Computed values

1. Ga₄TeSe₃ (P2/m, no. 10), under biaxial strain of +1.5% in the (001) plane: PBE+D3(BJ) (remark: doubtful: the gap is so narrow that the bands may be inverted) reciprocal of the direction-averaged inverse hole effective mass 0.119 m0
2. Hf₂TiNiSi₄ (Pm, no. 6): LAK (remark: doubtful: it includes the strain energy of another functional's geometry) formation energy from the elements -0.43 eV per atom
3. orthorhombic Sb₂Se₃, under biaxial strain of +3% in the (100) plane: r²SCAN+D3(BJ) first-shell Se bond distance (max.) 2.834 angstrom, out-of-plane strain ε_⊥ for the (100) orientation -2.619 %
4. cubic perovskite SrCoO₃ (Pm3̄m, no. 221), under biaxial strain of +2% in the (111) plane: SevenNet-l3i5 (machine-learned potential) atomic volume 11.8 A^3/atom; vs lab value: unstrained SrCoO3 (Pm-3m): volume = 11.23 Å³/atom (diffraction)